DFT results

| Crystal | Symmetry | Case | Theory | Result | measured |
|---|---|---|---|---|---|
| chalcopyrite AgInS2 | I-42d | - | PBEsol | volume 23.9 A^3/atom | volume 24.16 Å³/atom (diffraction) |
| CrFePt2 | C2/m | - | r2SCAN | computed E_gap 0.00 eV | - |
| Mn2MoN | R3m, No. 160 | (11-20) biaxial strain, ε = -2% | PBEsol | c-axis lattice parameter 20.13 Å; crystal density 8.967 g/cm^3; average nearest-neighbour interatomic distance 2.104 Å; d_min(N–first shell) 1.922 Å; distance from nitrogen to the furthest atom in its first coordination sphere 1.972 Å; perpendicular strain ε⊥ along the (11-20) normal 1.903 % | - |
| Hf2ZrVO8 | P-42m | - | r2SCAN | maximum local spin moment 0.967 Bohr magnetons; 50th-percentile optical transition energy 8.101 eV | - |